Calculated properties

EAM (force field) run on MoPd (space group Pmma) finished: volume = 16.4 Å³ per atom
DFT (PBEsol) run on Ba₂BrKO₆ (space group R3̄), on the lattice of KBa2O6I finished: electron effective mass = 0.68 electron masses
GFN1-xTB (tight binding) run on Al2PAs (space group R-3m), on the lattice of Ga2PAs finished: shear modulus (Hill average) = 21.39 GPa, Young's modulus (Hill average) = 54.54 GPa, elastic constant C11 = 61.15 GPa, elastic constant C12 = 23.04 GPa, elastic constant C13 = 24.21 GPa, elastic constant C33 = 111.1 GPa
CHGNet 0.3.0 (machine-learned potential) run on BaCoNi₃O₈ (space group R3̄m) finished: lowest optical phonon at the zone centre (negative if imaginary) = 51.29 cm⁻¹
GAM run on PbSr₅Te₆ (space group P3̄1m) finished: computed smallest direct gap = 2.281 eV
DFT (r2SCAN) run on CaO₈P₂Si (space group C2/c), -1.2% uniaxial strain along [001] finished: volume = 10.9 Å³ per atom
DFT (r2SCAN) run on trirutile O₆Ta₂V, +2% biaxial strain in the (100) plane (remark: not the ground state) finished: volume = 11.7 Å³ per atom; vs lab value: unstrained O6Ta2V (P42/mnm): volume = 11.05 Å³/atom (diffraction)
optPBE-vdW run on NiPd₂Sn₄ (space group C2/m) finished: formation energy = -0.31 eV per atom